Formula  Space group  Case  Method  Remark  Result  observed
zirconium titanium niobium nitride ZrTiNbN$_3$  Imm2  (010) slab, 8.8 Å film  rev-vdW-DF2  -  near-Fermi-level density of states (DOS, window half-width ≈ 0.2 eV) 0.386 states/eV per atom  -
MoP (molybdenum phosphide)  P$\bar{6}$m2  -  PBEsol  doubtful: it includes the strain energy of another functional's geometry  heat of formation -0.75 eV per atom  -
InGaAsP  Pmc21  (010) surface, 14.3 Å film  PBE  -  specific surface energy 0.47 J/m^2  -
scheelite-type calcium molybdate  I4$_1$/a  N$_{O}$ center, 12.5% N  HSE06@PBE  -  calculated largest gap near E$_F$ 2.233 eV; calculated gap between the highest occupied and lowest unoccupied levels 1.712 eV; cell spin magnetic moment 1 μ_B; maximum spin magnetic moment on a single atom 0.252 μ_B  undoped CaMoO4 (I41/a): band gap = 4.76 eV (single crystal, optical absorption edge)
BiSb$_2$ScTe$_6$  Pm  2D sheet, 1 layer  PBE+D3(BJ)  doubtful  electron affinity (EA) 4.47 eV  -
face-centered cubic rhodium metal  -  -  PBEsol  -  total DOS at the Fermi energy 1.255 states/eV per atom; Fermi-surface average of v$_F$ 6.275 10⁵ m/s  -
zinc-blende cadmium telluride  F$\bar{4}$3m  (110) slab, 4.6 Å film  PET-OMat-S (machine-learned potential)  -  specific surface energy 0.16 J/m^2  -
Pt-Cu compound PtCu  C2/m  (100) slab, 10.6 Å film  PBEsol  -  near-Fermi-level density of states (DOS, window half-width ≈ 0.2 eV) 0.864 states/eV per atom  -
CHfNNb  R3m  B$_{C}$ center, under +1.5% of biaxial strain in the (0001) plane, 1 in 7  PBEsol  -  lattice parameter a 3.211 Å; cell parameter along the c axis 15.47 Å; doped-site bond distance d$_{avg}$, averaged over the 6 nearest neighbours 2.267 Å; relative change in volume per atom 0.387 %  -
AuZn  P63/mmc  (10-10) surface, 13.6 Å film  rev-vdW-DF2  -  calculated bandgap energy 0.00 eV  bulk AuZn (CsCl type, Pm-3m): band gap = 0 eV (a metal, no gap)
lead tin selenide Pb$_2$SnSe$_3$  I4/mmm  -  HSE06  -  calculated minimum vertical band gap 0.311 eV  Pb2SnSe3 (alloy, Fm-3m): band gap = 0.1 eV (film, doped, 2 K, infrared Landau-level magneto-spectroscopy)
BaFe$_2$As$_2$ (Ba-122)  -  (101) surface slab, about 8 Å thick, with Bi for the outermost As  PBE  doubtful: the cells may be in different spin or electronic states, so their differences needn't come from the stated change  near-Fermi-level density of states (DOS, window half-width ≈ 0.2 eV) 0.628 states/eV per atom; spin polarisation near the Fermi level -26.91 %; maximum spin magnetic moment on a single atom 2.557 μ_B  -
NbMoS3Se  P3m1  Br substituting for S (site 3 of 3), 1 in 12  r2SCAN+rVV10  -  near-Fermi-level density of states (DOS, window half-width ≈ 0.4 eV) 0.255 states/eV per atom  -
CNTi$_2$  R$\bar{3}$m  (11$\bar{2}$0) slab, 9.0 Å film  PBEsol  -  specific surface energy 3.53 J/m^2  -
M'-YTaO4  P2/c  neutral Y-on-Ta antisite, 24-atom cell, from the pure elements  PBEsol  -  formation energy 4.04 eV  -
B$_2$NP  R3m  neutral V$_{B}$ center (next to 1 N), 28-atom cell, from the pure elements  PET-OMat-S (machine-learned potential)  -  formation energy 1.22 eV  -